Calculated properties

MgZn3O4 [P3m1], +1.5% uniaxial strain along [0001] | mBEEF | calculated band gap: 1.87 eV [experiment: MgZn3O4 (alloy, P63mc): band gap 3.83 eV (film, optical absorption)]
tetragonal Pd3Ag [#139] | r2SCAN | calculated band gap: 0.00 eV
orthorhombic Mg2ZnCdTi2O8 [#44] | PBE0 | calculated band gap: 4.71 eV
cubic BeCuP [#216] | HSE06 | calculated band gap: 1.41 eV
cubic NaTaF6 [#225] | N12-SX | calculated band gap: 8.82 eV
triclinic SnHfSiGeO7 [#1] | r2SCAN | calculated band gap: 3.38 eV
triclinic Ga6N2P2BiSb [#1] | HSE06 | calculated band gap: 0.00 eV
rhombohedral Au2SnBr6 [#148], at 4 GPa | r²SCAN+D3(BJ) | calculated band gap: 0.67 eV